Computed values

CsSc(SeO$_{3}$)$_{2}$ in Pnma, No. 62 was studied in DFT (PBEsol), where its lattice constant a equals 17.653 Å, its lattice constant b equals 5.619 Å and its lattice constant c equals 6.953 Å. In the lab, CsSc(SeO3)2 (Pnma) shows a = 17.48, b = 5.604, c = 6.992 Å (298 K, diffraction, on the paper's own axes).
Within revPBE+D3, L12 NbRh$_{3}$ is found to have a bulk modulus of 284 GPa.
2H-tungsten(IV) selenide in P6$_{3}$/mmc, No. 194 was studied in r²SCAN+rVV10, where its lattice constant a equals 3.300 Å and its lattice constant c equals 13.149 Å. Experiment gives it a = 3.29, c = 12.97 Å (diffraction).
orthorhombic ZnSiN2 in Pna21 was studied in optB88-vdW, where its energy of formation equals -0.91 eV/atom.
CsAg5Te3 in P42/mnm was studied in r2SCAN meta-GGA, where its lattice constant a equals 14.800 Å and its lattice constant c equals 4.604 Å. Experiment gives it a = 14.67, c = 4.6 Å.
Within r²SCANh, wurtzite cadmium(II) selenide in P6$_{3}$mc, No. 186 is found to have an elastic constant C33 of 83.7 GPa, an elastic constant C44 of 13.3 GPa and an elastic constant C66 of 14.6 GPa. In the lab, it shows a C33 of 83.6 GPa (single crystal, 298 K), a C44 of 13.15 GPa (single crystal, 300 K) and a C66 of 14.3 GPa.
cubic Laves phase PrPt$_{2}$ was studied in rev-vdW-DF2, where its volume equals 19.7 Å³/atom. When it is measured, the volume is 19.09 Å³/atom (diffraction).
Within r²SCAN+rVV10, Cu$_{3}$N (cuprous nitride) in Pm-3m, No. 221 is found to have a calculated least direct gap of 0.75 eV. In experiments on Cu3N (Pm-3m), the smallest direct gap is 2.21 eV (film, deposited in pure N2 at 3.5 Pa, Tauc plot).
Pd2TiIn in Fm-3m was studied in LAK, where its spin moment of Ti equals 0.00 μB.
Within r²SCAN+D4, Ni3B in Pnma is found to have a lattice constant a of 5.125 Å, a lattice constant b of 6.539 Å and a lattice constant c of 4.324 Å. As measured, it has a = 5.222, b = 6.617, c = 4.392 Å (polycrystal, 293 K, Guinier powder X-ray diffraction, on the paper's own axes).
Pt$_{2}$B in P6$_{3}$/mmc, No. 194 was studied in BLYP, where its net moment equals 0.00 μB/atom.
SmK3As2S8 in C2/c, no. 15 was studied in r²SCANh, where its energy of formation equals -1.11 eV/atom.